Simulation summary

We ran MACE-MPA-0 (machine-learned potential) on MgZn$_{4}$CoO$_{6}$ (P3m1) (remark: not the ground state) and found that its VRH shear modulus G is 40.83 GPa, its E$_{VRH}$ is 110.8 GPa, its c$_{11}$ is 189.5 GPa, its c$_{12}$ is 109.9 GPa, its c$_{13}$ is 93.52 GPa and its c$_{33}$ is 187.2 GPa.
We ran PET-MAD-S 1.6 (machine-learned potential) on a 2D slab of WMoTe$_{4}$ (+0.8% biaxial strain in its plane) (remark: without LO-TO splitting) and found that its highest optical phonon frequency at Γ is 273 1/cm.
We ran GGA-PBEsol on GeSc$_{2}$Te$_{4}$ (R$\bar{3}$m) and found that its V/N is 29.3 Å3/atom.
We ran HSE on Ca$_{3}$ZnF$_{8}$ (Cmmm) (-3.6% biaxial strain in the (100) plane) and found that its calculated band gap is 8.13 eV.
When MnCo$_{3}$ (P4/mmm) (-1% biaxial strain in the (001) plane) is calculated with GGA-PBEsol, the average v$_{F}$ is 2.191 10⁵ m/s, the spin polarisation in the vicinity of the Fermi level is -25.46 %, the largest single-site spin moment (m$_{max}$) is 2.933 μ_B, the strain energy is 1.344 meV/atom and the direction-averaged in-plane stress σ$_{ip}$ (positive for tension) is -1.971 GPa. Experiment gives unstrained Co0.75Mn0.25 (alloy, Fm-3m) an ordered moment of 0.6 μB (for Co, average moment).
We ran r²SCAN on BaMnCoAs$_{2}$ (I$\bar{4}$m2) and found that its electronic DOS in a window of about ±0.2 eV centered on the Fermi energy is 0.557 states/eV per atom, its spin polarisation in the vicinity of the Fermi level is 15.47 % and its largest single-site spin moment (m$_{max}$) is 3.610 μ_B.
When Ba2SnTiO6 (Amm2) is calculated with DFT-LDA, the average electron effective mass is 0.38 mₑ.
We ran MACE-MPA-0 (machine-learned potential) on Ga5AlAs6 (C222) (-2% biaxial strain in the (001) plane) and found that its V/N is 23.2 Å3/atom.
When SrVGe$_{2}$O$_{7}$ (Cmcm) is calculated with r²SCAN, the calculated gap between occupied and unoccupied bands at the sampled k-points (may overestimate the band gap, reported as 0 below 0.1 eV) is 1.59 eV.
When beta-TaRu is calculated with GGA-PBEsol, the V/N is 15.5 Å3/atom. In experiments on TaRu (Pm-3m), the volume is 16.19 Å³/atom (diffraction).
We ran GGA-PBEsol on SnGeO$_{4}$ (Pmn2$_{1}$) and found that its calculated smallest direct gap is 0.625 eV.
When TaTe$_{2}$ (tantalum ditelluride) (P6$_{3}$/mmc) is calculated with PBE+D3(BJ), the V/N is 25.8 Å3/atom. When TaTe2 (C2/m) is measured, the volume is 26.32 Å³/atom (diffraction).